Computed values

Ag2GeS3 (#36), Br-on-S substitution (next to 1 Ge), 1 in every 24 substituted by HSE06 (remark: doubtful: a missing or small moment may come from starting with too little spin, or none) → calculated widest gap near the Fermi level 1.042 eV, calculated gap between filled and empty levels 0.000 eV [observed: undoped Ag2GeS3 (Cmc21): band gap 1.98 eV (optical absorption edge)]
dialuminum trisulfide (#12), neutral vacant S site (site 2 of 3), 60-atom supercell by PBEsol → calculated widest gap near the Fermi level 1.202 eV, calculated gap between filled and empty levels 1.202 eV [observed: undoped Al2S3 (P61): band gap 4.1 eV]